Formula & Space group & System & Method & Remark & Result & experimental value \\
\hline
SnHg4Se4Te & I-4m2 & - & HISS & doubtful & calculated energy gap 0.51 eV & - \\
orthorhombic CuIrRuW & #47 & - & PBEsol & - & atomic volume 13.6 Å^3/atom & - \\
GaMoO4F & P4/nmm & - & GW (G0W0 from HSE06) & - & calculated direct gap E$_g$,dir 6.090 eV & - \\
monoclinic Ga$_2$In$_2$S$_3$Te & #8 & - & SevenNet-0+D3(BJ) (machine-learned potential) & - & bulk elastic modulus 30 GPa & - \\
BaMgCu2Si2 & P-3m1 & - & r2SCAN+SOC & - & density of states within about 0.2 eV of the Fermi energy 0.459 states/eV per atom & - \\
trigonal Al$_2$B$_4$PSb$_5$ & #156 & - & LDA & - & ΔE$_f$ 0.22 eV per atom & - \\
A15 V3Au & Pm-3n & -1.2% biaxial strain in the (001) plane & HSE06 & - & E(ε) − E(0) 6.628 meV/atom; mean biaxial stress (tension positive) -6.501 GPa & - \\
tetragonal Al$_6$CuRh & #123 & - & rSCAN & - & density of states within about 0.2 eV of the Fermi energy 0.376 states/eV per atom & - \\
Mo2S3Se & P3m1 & - & rev-vdW-DF2 & - & lattice constant a 3.202 Å; unit cell dimension c 12.53 Å; crystallographic density D$_x$ 5.478 g cm⁻³; mean nearest-neighbour (NN) spacing 2.433 Å & - \\
Cu4Zn2Sn2Se7S & P1 & - & PBEsol & - & bulk elastic modulus 67 GPa & - \\
rhombohedral LiSSeY & #160 & - & DD-r2SCANH & - & calculated direct gap E$_g$,dir 4.086 eV & - \\
monoclinic Ag$_2$CsKS$_4$Zr & #3 & (010) plane strained biaxially by +1.2% & mTASK & - & calculated energy gap 3.38 eV & - \\
orthorhombic Pd$_2$PtZr & #63 & - & rSCAN & - & density of states within about 0.2 eV of the Fermi energy 0.268 states/eV per atom & - \\
orthorhombic Cu$_2$MgSe$_4$Si & #31 & -2.4% uniaxial deformation along [010] & LDA & doubtful: the cell isn't fully relaxed & atomic volume 21.1 Å^3/atom & unstrained Cu2MgSe4Si (Pmn21): volume = 21.98 Å³/atom (293 K, diffraction) \\
trigonal As$_2$Ni$_2$Zr & #164 & - & HSE06 & - & density of states within about 0.2 eV of the Fermi energy 0.391 states/eV per atom & - \\
tetragonal Br$_5$NiRb$_2$ & #107 & - & r2SCAN & - & ΔE$_f$ -1.36 eV per atom & - \\